LiZrCoSi (F-43m) by MACE-MPA-0 (machine-learned potential) => volume 13.2 Å3/atom
C10H14MgN4O8 (P-1), +0.75% biaxial strain in the (001) plane by r²SCAN+D3(BJ) => volume 9.2 Å3/atom; vs expt.: unstrained C10H14MgN4O8 (P-1): volume 9.69 Å³/atom (293 K, diffraction)
GaSnBi (I4mm), -0.5% biaxial strain in the (100) plane by SCAN => N(E) within ~0.2 eV of E$_{F}$ 0.483 states/eV per atom, mean magnitude of the group velocity on the Fermi surface 11.35 10⁵ m/s
indium monoselenide, nanosheet, +1.6% uniaxial strain along the shortest lattice vector, other dimensions fixed by DFT-PBEsol (remark: doubtful) => harmonic average of the effective mass of holes over crystal directions 4.378 m_0
SnAlPd (R3m) by DFT (r2SCAN) => N(E) within ~0.2 eV of E$_{F}$ 0.379 states/eV per atom, mean magnitude of the group velocity on the Fermi surface 7.309 10⁵ m/s
MnNa$_{2}$SiSe$_{4}$ (P-4) by HSE12 => theoretical band-gap energy 3.31 eV
C$_{8}$H$_{8}$O$_{2}$Te$_{2}$ (P-1), +0.5% biaxial strain parallel to (001) by HSE06+D3 => volume 12.5 Å3/atom
Nb3Mo2Ru (Cmmm), -1.5% biaxial strain in the (001) plane by DFT (r2SCAN) => N(E) within ~0.4 eV of E$_{F}$ 0.532 states/eV per atom, elastic strain energy 11.80 meV per atom, mean in-plane stress σ$_{∥}$ (positive = tensile) -7.439 GPa
ordered PdSe$_{0.5}$S$_{1.5}$ (P2$_{1}$) by rVV10 => lowest ω$_{opt}$(Γ) (< 0 if imaginary) 30.66 cm-1
ordered PbS$_{0.4}$Se$_{0.4}$Te$_{0.2}$ (R3m) by mTASK (remark: doubtful) => electron effective mass 0.21 m_0
nickel(II) oxalate (P2$_{1}$/c) by WC => maximum atom-resolved spin moment 1.547 Bohr magnetons
ordered Ta$_{0.5}$Nb$_{1.5}$NiSi$_{2}$ (Cm) by DFT-PBEsol => heat of formation -0.78 eV atom⁻¹
manganese disulfide (P6$_{3}$mc), up-up-down-down spin configuration by rev-vdW-DF2 => magnetic moment per atom 0.00 μB per atom
titanium nitride bromide (R-3m) by DFT (LDA) => theoretical band-gap energy 0.43 eV
VSe2 (P63mc), on the lattice of TaSe2 by HSE06+D3(BJ) => theoretical band-gap energy 0.00 eV
YGaB$_{6}$N$_{8}$ (Pmm2), 1 GPa by rev-vdW-DF2 => volume 9.9 Å3/atom
CaGe$_{4}$O$_{9}$ (C2), +1% biaxial strain parallel to (010) by TPSS => electron effective mass 0.34 m_0
Mg2ScNi9 (R-3m), +2% biaxial strain in the (0001) plane by DFT (r2SCAN) => magnetic moment per atom 0.26 μB per atom
Ir$_{4}$RuFe (P2/m) by PET-OMat-S (machine-learned potential) => K$_{0}$ 238 GPa
Si4Ge3Sn (Pmm2) by GFN1-xTB (tight binding) (remark: without LO-TO splitting) => highest Γ-point phonon frequency 354 cm-1
ordered In$_{0.25}$Ga$_{0.75}$As$_{0.5}$Sb$_{0.5}$ (Pmm2) by DFT (r2SCAN) => heat of formation -0.29 eV atom⁻¹
TlHg$_{2}$CsTe$_{4}$ (I222) by hybrid DFT (HSE06) => volume 43.4 Å3/atom
Hg$_{4}$CoY$_{5}$ (P4/mmm), 1 GPa by DFT (r2SCAN) => dilatation ΔV/V -1.319 %
Al$_{9}$Mn$_{2}$Sr (P6/mmm) by DFT (r2SCAN) => unit-cell edge length a 8.093 Å, c-axis length 3.865 Å, ρ$_{calc}$ 3.336 g/cm^3, ⟨d$_{NN}$⟩ 2.551 Å
L21 AlCo$_{2}$Ta, -0.5% biaxial strain parallel to (001) by DFT (r2SCAN) => magnetic moment per atom 0.50 μB per atom; vs expt.: unstrained AlCo2Ta (L2_1, Fm-3m): saturation moment per atom 0.375 μB
GaMn$_{2}$Ta (P4/mmm), (001) plane strained biaxially by +3.6%, remaining dimensions unchanged by PBEsol+SOC => magnetic moment per atom 0.54 μB per atom
GaZnV (P6$_{3}$/mmc), 1.5 GPa by hybrid DFT (HSE06) => magnetic moment per atom 0.76 μB per atom
HgAg$_{2}$SiS$_{4}$ (Pmn2$_{1}$) by DFT (LDA) (remark: doubtful: it includes the strain energy of another functional's geometry) => heat of formation -0.39 eV atom⁻¹
PbNiRb$_{2}$O$_{4}$ (P2/m) by hybrid DFT (HSE06) => magnetic moment per atom 0.25 μB per atom
YAuZn2Ge (I4mm), on the lattice of CaAuZn2Ge by hybrid DFT (HSE06) => N(E) within ~0.2 eV of E$_{F}$ 0.293 states/eV per atom
ST12 germanium by DFT (r2SCAN) => θ$_{D}$ from elastic constants 367.3 K; vs expt.: Ge (3-layer polytype, Fd-3m): Debye temperature 360 K (calorimetric, fitted where Cm = half of 3R)
Sb$_{4}$Se$_{3}$ (R-3m), (0001) plane strained biaxially by +3%, remaining dimensions unchanged by rev-vdW-DF2 => ⟨d$_{NN}$⟩ 2.924 Å, shortest Sb–X distance (X in the first shell) 2.883 Å, maximum first-shell Sb–neighbour separation r$_{max}$ 3.059 Å